Task: estimate the CHGNet 0.3.0 (machine-learned potential) result for KPdIn (F-43m) (at 3 GPa).
Answer: V/N 26.3 Å³ per atom

Q: What does PBEsol give for hexagonal Ru$_{2}$Ga (P6$_{3}$/mmc) (on the lattice of Ni2Ga)?
A: The density of states within about 0.2 eV of the Fermi energy is 1.178 states/eV per atom.

Task: estimate the PBE result for In2PAs (P-4m2) (+3% biaxial strain in the (001) plane).
Answer: lowest zone-center optical phonon frequency (negative if imaginary) 60.05 cm⁻¹

Q: What does r2SCAN give for orthorhombic Ga$_{3}$PSb$_{2}$ (Imm2) (-3.6% biaxial strain in the (010) plane)?
A: The longest Ga–neighbour distance in the first coordination sphere is 2.638 angstrom and the strain perpendicular to the (010) plane is 2.204 %.

Task: estimate the PBE result for tetragonal RuPtNiAl$_{3}$ (P4mm).
Answer: density 8.965 g cm⁻³, ⟨d$_{NN}$⟩ 2.565 angstrom, a 3.058 angstrom, lattice parameter c 8.630 angstrom and ⟨d$_{NN}$⟩ (Pt site, 14-fold coordination) 2.809 angstrom

Task: estimate the PBE result for Mg5Se2Te3 (R-3m) (remark: doubtful: the cell isn't fully relaxed).
Answer: m$_{e}$* 0.23 m0

Task: estimate the PBEsol result for tetragonal FeCo$_{2}$Ni (P4/mmm) (-1% biaxial strain in the (100) plane).
Answer: lattice parameter c 3.468 angstrom, density 9.202 g cm⁻³, ⟨d$_{NN}$⟩ 2.442 angstrom, shortest Co–neighbor distance in the first coordination shell 2.442 angstrom, longest Co–neighbour distance in the first coordination sphere 2.470 angstrom and strain perpendicular to the (100) plane 1.269 %

Task: estimate the PET-OMAD-S (machine-learned potential) result for Nb (Im-3m).
Answer: V/N 17.5 Å³ per atom
In the lab, it shows a volume of 18.07 Å³/atom (diffraction).

Task: estimate the PET-OMat-S+D3(BJ) (machine-learned potential) result for hexagonal CsVBr$_{3}$ (P6$_{3}$/mmc) (-1.5% biaxial strain in the (0001) plane).
Answer: energy relative to the unstrained structure 1.476 meV atom⁻¹ and average in-plane stress (tensile positive) -0.561 GPa

Task: estimate the LDA result for rhombohedral AlBNAs (R3m) (remark: doubtful: the gap is so narrow that the bands may be inverted).
Answer: m$_{e}$* 0.34 m0

Task: estimate the rev-vdW-DF2 result for hexagonal MoSeTe (P6$_{3}$mc) (+1.5% biaxial strain in the (0001) plane).
Answer: strain perpendicular to the (0001) plane -0.689 %

Q: What does PBEsol give for orthorhombic Ti$_{2}$HfCN$_{2}$ (Imm2)?
A: The a is 3.080 angstrom, the unit cell dimension b is 4.332 angstrom, the lattice parameter c is 9.252 angstrom, the density is 8.453 g cm⁻³ and the ⟨d$_{NN}$⟩ is 2.135 angstrom.

Task: estimate the HSE06@PBE result for orthorhombic InAl$_{3}$P$_{2}$As$_{2}$ (Pmm2) (-1.6% uniaxial strain along [100]).
Answer: calculated E$_{g}$ (direct) 1.938 eV

Task: estimate the r2SCAN+rVV10 result for monoclinic Pt$_{2}$GeSi (P2$_{1}$/m).
Answer: V/N 15.6 Å³ per atom

Q: What does r2SCAN give for tetragonal LaYAl$_{2}$O$_{6}$ (P4/mmm)?
A: The a is 3.733 angstrom, the lattice parameter c is 7.466 angstrom, the density is 6.027 g cm⁻³ and the ⟨d$_{NN}$⟩ is 2.010 angstrom.

Task: estimate the PBEsol result for cubic CoPdCuIn (F$\bar{4}$3m) (at 4 GPa).
Answer: DOS(E$_{F}$) 1.673 states/eV per atom, mean magnitude of the group velocity on the Fermi surface 1.679 10⁵ m/s, spin polarization near the Fermi level -78.68 % and maximum spin magnetic moment on a single atom 1.474 Bohr magnetons

Task: estimate the SevenNet-0 (machine-learned potential) result for trigonal InAlN$_{2}$ (P3m1).
Answer: formation energy from the elements -0.58 eV per atom

Q: What does rVV10 give for monoclinic SnGeSb$_{4}$S$_{8}$ (C2/m)?
A: The formation energy from the elements is -0.40 eV per atom.

Q: What does r2SCAN give for trigonal TaMo$_{2}$ (P$\bar{3}$m1)?
A: The formation energy from the elements is -0.11 eV per atom.

Q: What does MACE-MPA-0 (machine-learned potential) give for C14 TiZn$_{2}$ (P6$_{3}$/mmc)?
A: The V/N is 15.1 Å³ per atom.
Experimentally, it has a volume of 15.19 Å³/atom (diffraction).

Q: What does LDA give for Cd2AsI (P3m1) (on the lattice of Hg2AsI)?
A: The density of states within about 0.2 eV of the Fermi energy is 0.192 states/eV per atom and the mean magnitude of the group velocity on the Fermi surface is 5.059 10⁵ m/s.

Task: estimate the PBE result for tetragonal LaMnFeGe$_{2}$ (I$\bar{4}$m2) (+1.5% uniaxial strain along [110]) (remark: doubtful).
Answer: magnetic moment 0.44 Bohr magnetons per atom

Q: What does r2SCAN give for rhombohedral Ba$_{2}$SrWO$_{6}$ (R$\bar{3}$)?
A: The formation energy from the elements is -3.02 eV per atom.

Task: estimate the r2SCAN+rVV10 result for BiAlO3 (P63/mmc).
Answer: m$_{e}$* 0.28 m0

Q: What does PBEsol give for rhombohedral MgCdSSe (R3m) (+0.75% uniaxial strain along [11-20])?
A: The calculated E$_{g}$ (direct) is 1.562 eV.

Q: What does HSE06@PBE give for InAl5N6 (P3m1) (-0.8% biaxial strain in the (0001) plane)?
A: The calculated VBM–CBM gap is 2.70 eV.

Q: What does HSEsol give for akimotoite (MgSiO$_{3}$)?
A: The calculated E$_{g}$ (direct) is 8.050 eV.
When MgSiO3 (enstatite, Pbca) is measured, the band gap is 8.8 eV (300 K, normal-incidence specular reflectance).

Q: What does MACE-MPA-0 (machine-learned potential) give for monoclinic In$_{2}$GaAs$_{3}$ (Cm)?
A: The bulk modulus K is 54 GPa.

Q: What does r2SCAN give for a free-standing 2D crystal of CdHgBr$_{4}$ (+1.6% uniaxial strain in its plane, at right angles to a shortest lattice vector)?
A: The electron affinity χ is 4.81 eV.

Q: What does PBEsol give for hexagonal MoB$_{2}$ (P6$_{3}$/mmc)?
A: The lowest zone-center optical phonon frequency (negative if imaginary) is 203.5 cm⁻¹.

Q: What does PET-OMat-S (machine-learned potential) give for hexagonal FeCo$_{2}$Pt (P$\bar{6}$m2)?
A: The V/N is 12.5 Å³ per atom.

Q: What does revPBE give for orthorhombic Ni$_{2}$GeSi (Pmn2$_{1}$)?
A: The density of states within about 0.2 eV of the Fermi energy is 0.258 states/eV per atom.